- VTaMnGe in F-43m, on the lattice of VCrMnGe: GGA-PBEsol average DOS within approximately ±0.2 eV of the Fermi level 1.004 states/eV per atom, average electron speed at the Fermi level 2.921 10⁵ m/s, largest single-site spin moment (m_max) 0.000 Bohr magnetons
- Y2Ir6B in Fm-3m, (001) in-plane biaxial strain of +2%, no out-of-plane cell relaxation: GGA-PBEsol average DOS within approximately ±0.2 eV of the Fermi level 0.482 states/eV per atom, strain energy per atom 19.97 meV/atom, average in-plane normal stress (+ tensile, − compressive) 10.06 GPa
- SrCuSb2 in P4/nmm: OFR2 average DOS within approximately ±0.2 eV of the Fermi level 0.464 states/eV per atom
- SbB3P3As in Cm, in the unit cell of AlB3P3As: LDA average DOS within approximately ±0.2 eV of the Fermi level 0.185 states/eV per atom
- W3BC3 in Imm2: r2SCAN+SOC average DOS within approximately ±0.2 eV of the Fermi level 0.486 states/eV per atom
- Sr2Mn2OSe2F2 in I4/mmm, moments aligned ferromagnetically: BEEF-vdW average DOS within approximately ±0.2 eV of the Fermi level 0.359 states/eV per atom, spin polarization around the Fermi energy 14.21 %, largest single-site spin moment (m_max) 4.062 Bohr magnetons
- Sc4CuZnGa2 in R-3m: LDA (VWN) average DOS within approximately ±0.2 eV of the Fermi level 0.809 states/eV per atom
- HgSiSe in P3m1, external pressure of 3 GPa: LDA average DOS within approximately ±0.2 eV of the Fermi level 0.298 states/eV per atom, average electron speed at the Fermi level 8.762 10⁵ m/s
- RuIr3 in Pm-3m, in the unit cell of FeIr3: HSE03 average DOS within approximately ±0.2 eV of the Fermi level 0.693 states/eV per atom
- W3Pt in Pm-3n, in the unit cell of V3Pt: r²SCAN (remark: doubtful) average DOS within approximately ±0.2 eV of the Fermi level 0.747 states/eV per atom
- TaCu5 in Cmmm, in the unit cell of TaRh5: GGA-PBEsol average DOS within approximately ±0.2 eV of the Fermi level 0.788 states/eV per atom
- YOs2Ge2 in I4/mmm: r²SCAN average DOS within approximately ±0.2 eV of the Fermi level 0.578 states/eV per atom, G_VRH 71.81 GPa, Young's modulus E in the Hill approximation 187.7 GPa, elastic stiffness c11 258.3 GPa, elastic stiffness c12 103.1 GPa, elastic stiffness c13 122.3 GPa
- IrAu3 in Pm-3m: HSE average DOS within approximately ±0.2 eV of the Fermi level 0.570 states/eV per atom
- PdNiCuSn in Pmmm, +3.6% shear strain between [001] and [010]: LDA average DOS within approximately ±0.2 eV of the Fermi level 0.422 states/eV per atom, average electron speed at the Fermi level 5.956 10⁵ m/s, strain energy per atom 3.553 meV/atom, shear stress σ_s 2.391 GPa
- TaRu in Imma: r²SCAN average DOS within approximately ±0.2 eV of the Fermi level 0.562 states/eV per atom, average electron speed at the Fermi level 4.569 10⁵ m/s
- Nb2ReS3Se3 in Cm: rVV10 average DOS within approximately ±0.2 eV of the Fermi level 0.416 states/eV per atom
- InCu2SnBi in C2/m: r²SCAN average DOS within approximately ±0.2 eV of the Fermi level 0.338 states/eV per atom
- Ba3Al2Ge2 in Immm: HISS average DOS within approximately ±0.2 eV of the Fermi level 0.276 states/eV per atom, G_VRH 25.16 GPa, Young's modulus E in the Hill approximation 61.66 GPa, ν_H 0.225, polycrystalline P-wave velocity 3.952 km/s, shear sound speed (polycrystalline) 2.353 km/s
- Ni3Si4 in C2/m: GGA-PBEsol average DOS within approximately ±0.2 eV of the Fermi level 0.327 states/eV per atom
- kotulskite (palladium monotelluride) in P63/mmc: GGA-PBEsol average DOS within approximately ±0.2 eV of the Fermi level 0.508 states/eV per atom, average electron speed at the Fermi level 5.910 10⁵ m/s, G_VRH 23.76 GPa, Young's modulus E in the Hill approximation 66.76 GPa, elastic stiffness c11 152.5 GPa, elastic stiffness c12 114.9 GPa
- Cd4Bi2O in I4/mmm: LDA average DOS within approximately ±0.2 eV of the Fermi level 0.349 states/eV per atom
- CdZn4Te5 in R-3m: GGA-PBEsol (remark: doubtful) average DOS within approximately ±0.2 eV of the Fermi level 0.417 states/eV per atom
- Y2Mn3NiSi4 in P-4m2: PBEsol+SOC average DOS within approximately ±0.2 eV of the Fermi level 0.584 states/eV per atom, largest single-site spin moment (m_max) 2.044 Bohr magnetons, maximum absolute local orbital moment 0.029 Bohr magnetons
- MnGe2 in C2/m: HSEsol average DOS within approximately ±0.2 eV of the Fermi level 0.192 states/eV per atom, spin polarization around the Fermi energy -78.01 %, largest single-site spin moment (m_max) 1.448 Bohr magnetons
- BaCaNb2O6 in P4/mmm: MS2 average DOS within approximately ±0.2 eV of the Fermi level 0.253 states/eV per atom
- TaTi3 in I4/mmm: r²SCAN average DOS within approximately ±0.2 eV of the Fermi level 1.429 states/eV per atom, average electron speed at the Fermi level 3.236 10⁵ m/s
- CdAuSb in P63mc, on the lattice of MgAuSb: LDA average DOS within approximately ±0.2 eV of the Fermi level 0.340 states/eV per atom
- hcp ruthenium: HSE average DOS within approximately ±0.2 eV of the Fermi level 0.577 states/eV per atom, average electron speed at the Fermi level 9.345 10⁵ m/s
- Eu2AgAuAs2 in P-6m2, uniaxial strain ε = +3% along [1-100]: GGA-PBEsol average DOS within approximately ±0.2 eV of the Fermi level 1.469 states/eV per atom, spin polarization around the Fermi energy 95.99 %, largest single-site spin moment (m_max) 6.573 Bohr magnetons, strain energy per atom 6.356 meV/atom, uniaxial tensile stress (negative in compression) 3.043 GPa
- BiSe2 in R-3m: r²SCAN average DOS within approximately ±0.2 eV of the Fermi level 0.812 states/eV per atom
- Heusler TiCo2Sn, (110) plane strained biaxially by -1.5%: LDA average DOS within approximately ±0.2 eV of the Fermi level 0.968 states/eV per atom, average electron speed at the Fermi level 1.862 10⁵ m/s, spin polarization around the Fermi energy -17.37 %, largest single-site spin moment (m_max) 0.678 Bohr magnetons; vs measured: unstrained TiCo2Sn (Fm-3m): ordered moment = 1.03 μB (for Co, Moment per Co)
- VZrCN in P4mm, in the unit cell of TiZrCN: GGA-PBEsol average DOS within approximately ±0.2 eV of the Fermi level 0.542 states/eV per atom